| Crystal | Symmetry | System | measured | Functional | Volume [Å³/atom] |
|---|---|---|---|---|---|
| HfGeO4 | I-4m2 | - | HfGeO4 (I41/a): volume 10.34 Å³/atom (diffraction) | PET-OMAD-S (machine-learned potential) | 12.2 |
| CdMgSn₂O₆ | No. 146 | (11-20) in-plane biaxial strain of -2.4% | - | MACE-MPA-0 (machine-learned potential) | 12.1 |
| Mo₂ZrTiN₄ | No. 25 | - | - | GGA-PBEsol | 10.2 |
| CdZnSeTe | No. 156 | - | - | Stillinger-Weber (force field) | 27.8 |